Computed values

According to LDA, an ultrathin sheet of As2Se3 has a lattice parameter along the a axis of 3.688 Å, a b-axis length of 9.245 Å, an average nearest-neighbor distance of 2.502 Å, a thickness d from the bottommost to the topmost atom of 5.642 Å, a minimum distance from Se to its nearest neighbors of 2.421 Å and a longest Se–neighbour distance in the first coordination sphere of 2.974 Å.

At the r²SCAN level, MoVTa2C2 (#156) shows a lattice parameter along the a axis of 3.055 Å, a c of 9.485 Å, a crystal density of 11.54 g/cm³ and an average nearest-neighbor distance of 2.126 Å.

According to PBE+D3(BJ), ordered HfS1.2Se0.8 (#156) (+1% (0001) biaxial strain) has a lattice parameter along the a axis of 3.686 Å, a c of 29.27 Å, a crystal density of 6.753 g/cm³, an average nearest-neighbor distance of 2.591 Å, a minimum distance from S to its nearest neighbors of 2.544 Å and a longest S–neighbour distance in the first coordination sphere of 2.559 Å.

According to GGA-PBE, CoFe3B4 (Pm) (-1.2% biaxial strain in the (010) plane) has a lattice parameter along the a axis of 3.923 Å, a b-axis length of 3.008 Å, a c of 5.304 Å, a crystal density of 7.157 g/cm³, an average nearest-neighbor distance of 1.954 Å and a minimum distance from B to its nearest neighbors of 1.809 Å.

According to GGA-PBEsol, GaAl2As3 (Imm2) (+3% biaxial strain in the (001) plane) has a lattice parameter along the a axis of 4.144 Å, a b-axis length of 12.43 Å, a c of 5.508 Å, a crystal density of 4.079 g/cm³, an average nearest-neighbor distance of 2.485 Å and a minimum distance from As to its nearest neighbors of 2.484 Å.

According to rev-vdW-DF2, Ag2ReCl6 (#148) has a lattice parameter along the a axis of 6.509 Å, a c of 16.74 Å, a crystal density of 4.984 g/cm³, an average nearest-neighbor distance of 2.409 Å, a minimum distance from Re to its nearest neighbors of 2.370 Å and a longest Re–neighbour distance in the first coordination sphere of 2.370 Å. In the lab, Ag2ReCl6 (R-3) shows a = 6.573, c = 16.731 Å (293 K, diffraction).

According to PBE+D3(BJ), Nb2O5 (#11) ([100] axis strained uniaxially by +2.4%) has a lattice parameter along the a axis of 6.848 Å, a b-axis length of 3.787 Å, a c of 6.969 Å, a crystal density of 4.885 g/cm³, an average nearest-neighbor distance of 1.846 Å and a minimum distance from O to its nearest neighbors of 1.719 Å. Experiment gives unstrained Nb2O5 (phase not stated) a density of 4.46 g/cm³.

According to GGA-PBE, MnReYbSb2 (#156) (external pressure of 2 GPa) has a lattice parameter along the a axis of 3.933 Å, a c of 8.387 Å, a crystal density of 9.724 g/cm³, an average nearest-neighbor distance of 2.719 Å, a minimum distance from Sb to its nearest neighbors of 2.647 Å and a longest Sb–neighbour distance in the first coordination sphere of 2.726 Å.

According to GGA-PBEsol, tetragonal GaMn3 has a lattice parameter along the a axis of 3.727 Å, a c of 6.955 Å, a crystal density of 8.061 g/cm³ and an average nearest-neighbor distance of 2.549 Å. In experiments on it, a = 3.91, c = 7.1 Å (tetragonal) and the density is 7184 kg/m³ (tetragonal, 300 K, from X-ray cell).

At the GGA-PBE level, V4CP2 (#189) ([11-20] axis strained uniaxially by -3%) shows a lattice parameter along the a axis of 9.525 Å, a c of 3.188 Å, a crystal density of 5.633 g/cm³, an average nearest-neighbor distance of 2.118 Å, a minimum distance from C to its nearest neighbors of 1.985 Å and a longest C–neighbour distance in the first coordination sphere of 2.100 Å. As measured, unstrained V4CP2 (P-62m) has a = 9.567, c = 3.166 Å (X-ray diffraction).

At the GGA-PBEsol level, Zn3S2Se (#156) shows a lattice parameter along the a axis of 3.854 Å, a c of 9.450 Å, a crystal density of 4.633 g/cm³, an average nearest-neighbor distance of 2.337 Å, a minimum distance from S to its nearest neighbors of 2.314 Å and a longest S–neighbour distance in the first coordination sphere of 2.344 Å.

According to GGA-PBEsol, cubic perovskite MoCaO3 (external pressure of 2 GPa) has a lattice parameter along the a axis of 3.897 Å, a crystal density of 5.165 g/cm³, an average nearest-neighbor distance of 2.110 Å and a mean bond length between the Ca site and its 12 nearest neighbours of 2.755 Å. Experimentally, MoCaO3 (perovskite type, Pnma) at ambient pressure has a density of 5.171 g/cm³ (X-ray cell volume).

At the PBE+D3(BJ) level, InB2Sb3 (P-6m2) shows a lattice parameter along the a axis of 3.703 Å, a c of 22.68 Å, a crystal density of 6.188 g/cm³ and an average nearest-neighbor distance of 2.327 Å.

According to GGA-PBE, LaYAl2O6 (R32) (at 8 GPa) has a lattice parameter along the a axis of 5.295 Å, a c of 12.82 Å, a crystal density of 6.048 g/cm³ and an average nearest-neighbor distance of 1.978 Å.

At the GGA-PBE level, rosiaite (PbSb2O6) shows a lattice parameter along the a axis of 5.367 Å, a c of 5.468 Å, a crystal density of 6.655 g/cm³, an average nearest-neighbor distance of 2.083 Å, a minimum distance from Sb to its nearest neighbors of 2.018 Å and a longest Sb–neighbour distance in the first coordination sphere of 2.018 Å. Measurements on it find a = 5.301, c = 5.379 Å (diffraction).

At the GGA-PBEsol level, Ge2N2O (#36) (external pressure of 4 GPa) shows a lattice parameter along the a axis of 9.193 Å, a b-axis length of 5.653 Å, a c of 5.060 Å, a crystal density of 4.781 g/cm³, an average nearest-neighbor distance of 1.785 Å and a mean bond length between the Ge site and its 4 nearest neighbours of 1.809 Å. As measured, Ge2N2O (Cmc21) has a = 9.312, b = 5.755, c = 5.105 Å (time-of-flight neutron diffraction, on the paper's own axes).

According to GGA-PBEsol, MoNbN2 (#174) ([11-20] axis strained uniaxially by -0.5%) has a lattice parameter along the a axis of 5.132 Å, a c of 5.744 Å, a crystal density of 8.279 g/cm³, an average nearest-neighbor distance of 2.039 Å, a minimum distance from Nb to its nearest neighbors of 2.010 Å and a longest Nb–neighbour distance in the first coordination sphere of 2.150 Å.

According to GGA-PBE, La2Y2N3F3 (Pm) (+0.8% uniaxial strain along [001]) has a lattice parameter along the a axis of 6.466 Å, a b-axis length of 3.726 Å, a c of 7.201 Å, a crystal density of 5.318 g/cm³, an average nearest-neighbor distance of 2.334 Å and a minimum distance from F to its nearest neighbors of 2.297 Å.

At the GGA-PBE level, ordered InP0.5Sb0.5 (#160) ([1-100] axis strained uniaxially by +2.4%) shows a lattice parameter along the a axis of 4.521 Å, a c of 21.82 Å, a crystal density of 5.014 g/cm³, an average nearest-neighbor distance of 2.663 Å, a minimum distance from Sb to its nearest neighbors of 2.804 Å and a longest Sb–neighbour distance in the first coordination sphere of 2.867 Å.

According to GGA-PBE, NbTi3N4 (#221) has a lattice parameter along the a axis of 4.299 Å, a crystal density of 6.113 g/cm³ and an average nearest-neighbor distance of 2.150 Å.

At the r²SCAN level, ordered Zr0.5Ti0.5Nb2N3 (#5) (-0.8% (001) biaxial strain) shows a lattice parameter along the a axis of 5.446 Å, a b-axis length of 9.134 Å, a c of 5.417 Å, a crystal density of 7.691 g/cm³, an average nearest-neighbor distance of 2.152 Å and a minimum distance from Nb to its nearest neighbors of 2.135 Å.

According to GGA-PBE, ordered Ba0.5Sr0.5HfO3 (#123) has a lattice parameter along the a axis of 4.185 Å, a c of 8.369 Å, a crystal density of 7.681 g/cm³, an average nearest-neighbor distance of 2.257 Å, a minimum distance from O to its nearest neighbors of 2.066 Å and a longest O–neighbour distance in the first coordination sphere of 2.119 Å.

At the GGA-PBE level, Hg2Zn2S3Se (P3m1) (+1.2% biaxial strain in the (11-20) plane) shows a lattice parameter along the a axis of 4.100 Å, a c of 27.37 Å, a crystal density of 5.966 g/cm³, an average nearest-neighbor distance of 2.457 Å, a minimum distance from Zn to its nearest neighbors of 2.349 Å and a longest Zn–neighbour distance in the first coordination sphere of 2.511 Å.

At the GGA-PBE level, Ni4AlSi (P-6m2) shows a lattice parameter along the a axis of 3.976 Å, a c of 4.975 Å, a crystal density of 7.066 g/cm³ and an average nearest-neighbor distance of 2.350 Å.